Calculated properties

Crystal  Symmetry  Case  Functional  Remark  Result  lab value
tetragonal NbAs (niobium arsenide)  I4₁md, No. 109  -  DFT-PBE  -  volume 18 Å³ per atom  volume = 17.39 Å³/atom (diffraction)
tetragonal ZnSnO₂  P4mm, No. 99  at 1.5 GPa  r2SCAN+D3(BJ)  -  change in volume -3.748 %  -
monoclinic Nb₂AsP  Cm, No. 8  -1% uniaxial strain along [001]  DFT-PBEsol  -  density of states within about 0.4 eV of the Fermi level 0.266 states/eV per atom; energy relative to the unstrained cell 1.143 meV/atom; uniaxial stress, positive in tension -2.237 GPa  -
orthorhombic NbTa₆C₇  Immm, No. 71  -  DFT (LDA)  -  density of states within about 0.4 eV of the Fermi level 0.325 states/eV per atom  -
half-Heusler LiMgBi  F-43m  -  vdW-DF-cx  -  energy of formation -0.4 eV per atom  -
orthorhombic InBPAs  Pmm2, No. 25  -  PET-OMAD-S (machine-learned potential)  -  elastic Debye temperature 349.4 K  -
trigonal GaInSb₂  P3m1, No. 156  -  r2SCANh  doubtful: the step to a band edge, which was taken from another method's bands, may not hold here  theoretical smallest direct gap 0.444 eV  Ga0.5In0.5Sb (alloy, F-43m): band gap = 0.43 eV
trigonal AlBN₂  P3m1, No. 156  at 4.5 GPa  PBE+D3(BJ)  -  lattice constant a 2.673 Å; lattice constant c 19.40 Å; density 2.731 g/cm³; mean distance to the nearest neighbour 1.681 Å; shortest distance from B to its first shell of neighbours 1.543 Å; longest distance from B to its first shell of neighbours 1.584 Å  -
tetragonal Zn₂Co₃Fe₃C₂  P4mm, No. 99  -  SevenNet-l3i5 (machine-learned potential)  -  lowest optical phonon at the zone centre (negative if imaginary) 47.07 cm⁻¹  -
ErS  F-43m  -  PET-OMat-S (machine-learned potential)  -  volume 28 Å³ per atom  ErS (Fm-3m): volume = 20.15 Å³/atom (diffraction)
PbSi3C2Ge2  P3m1  -  GFN1-xTB (tight binding)  -  bulk modulus 94 GPa  -
Hf3ZrO8  Pmm2  -  DFT-PBEsol  -  energy of formation -3.5 eV per atom  -
trigonal Al₂BP₃  P3m1, No. 156  -  DFT (LDA)  -  volume 17 Å³ per atom  -
tetragonal AlNi₆Ru  P4/mmm, No. 123  -  DFT-PBE  -  density of states within about 0.2 eV of the Fermi level 1.081 states/eV per atom; spin polarisation near the Fermi level -19.53 %; largest spin moment on one atom 1.298 μB  -
rhombohedral Ge₃BiGaTe₆  R3m, No. 160  -2.4% biaxial strain in the (0001) plane  rev-vdW-DF2  -  lattice constant a 4.095 Å; lattice constant c 64.27 Å; density 6.737 g/cm³; mean distance to the nearest neighbour 2.872 Å; shortest distance from Ge to its first shell of neighbours 2.795 Å; longest distance from Ge to its first shell of neighbours 3.184 Å  -
anti-CdI2-type tantalum hemicarbide  -  at 5 GPa  DFT (LDA)  -  theoretical band gap 0.0 eV  Ta2C (P-3m1) at ambient pressure: band gap = 0 eV (a metal, no gap)